Simulation summary

BaAgBiS₃ (P2₁/m, monoclinic) | r²SCAN | volume per atom 26.4 Å3/atom
CaScCu2Ge2 (P-3m1) | optB86b-vdW | volume per atom 18.0 Å3/atom
magnesium mercury nitride Mg<sub>2</sub>HgN<sub>2</sub> (C2/m) | GGA-PBEsol | volume per atom 14.7 Å3/atom
In2GaAlO6 (P-6m2), +2.4% biaxial strain in the (0001) plane | PET-OMAD-S (machine-learned potential) | volume per atom 11.6 Å3/atom
In<sub>2</sub>Al<sub>3</sub>As<sub>2</sub>Sb<sub>3</sub> (Imm2) | r²SCAN | volume per atom 28.9 Å3/atom
BaCuSn2Ge (I4mm) | LDA | volume per atom 23.6 Å3/atom
gallium scandium aluminum nitride Ga<sub>2</sub>Sc<sub>2</sub>AlN<sub>5</sub> (R3m) | PET-OMat-S (machine-learned potential) | volume per atom 10.2 Å3/atom
CsSeO4 (P-1) | MACE-MPA-0 (machine-learned potential) | volume per atom 21.1 Å3/atom
In<sub>3</sub>Al<sub>3</sub>Sb<sub>2</sub>As<sub>4</sub> (P3m1), (11-20) plane strained biaxially by -2% | MACE-MPA-0 (machine-learned potential) | volume per atom 27.9 Å3/atom
Rb<sub>2</sub>NbSeBr<sub>3</sub>Cl<sub>2</sub> (Fmm2) | r²SCAN | volume per atom 31.8 Å3/atom
Ag<sub>5</sub>Sn intermetallic (R32) | vdW-DF-cx | volume per atom 18.1 Å3/atom
NiSn intermetallic (P6<sub>3</sub>/mmc) | GGA-PBEsol | volume per atom 16.8 Å3/atom [expt.: volume = 18.18 Å³/atom (diffraction)]
fluorite-type nickel disilicide, uniaxially strained by +3% along [110] | GGA-PBEsol | volume per atom 13.2 Å3/atom [expt.: unstrained NiSi2 (Fm-3m): volume = 13.17 Å³/atom (diffraction)]
InAlAsSb (P222<sub>1</sub>) | GAM | volume per atom 30.8 Å3/atom
titanium lithium boride TiLiB (Cmcm) | HSE | volume per atom 13.3 Å3/atom
MgCdZn<sub>2</sub>Se<sub>3</sub>S (Cm) | GGA-PBEsol | volume per atom 23.8 Å3/atom
NaHSe (sodium hydroselenide) (I4mm) | r2SCAN+rVV10 | volume per atom 20.8 Å3/atom
francium molybdenum copper iodide Fr<sub>2</sub>MoCuI<sub>6</sub> (Fm-3m), under 1 GPa | BEEF-vdW (remark: not the ground state) | volume per atom 38.7 Å3/atom
LaYPd<sub>2</sub> intermetallic (Amm2) | r²SCAN | volume per atom 23.9 Å3/atom
Ca9Te2Se (C2/m) | MACE-MPA-0 (machine-learned potential) | volume per atom 39.2 Å3/atom
niobium rhodium tin antimonide Nb<sub>4</sub>Rh<sub>4</sub>Sn<sub>3</sub>Sb (P-43m), (111) plane strained biaxially by +0.5% | GGA-PBEsol | volume per atom 19.3 Å3/atom
stannite AZTS | HSE | volume per atom 23.2 Å3/atom
Zn<sub>2</sub>CdHgS<sub>3</sub>Se (Pm) | Stillinger-Weber (force field) | volume per atom 23.1 Å3/atom
V<sub>2</sub>AlC (vanadium aluminium carbide) (R3m) | BEEF-vdW | volume per atom 12.0 Å3/atom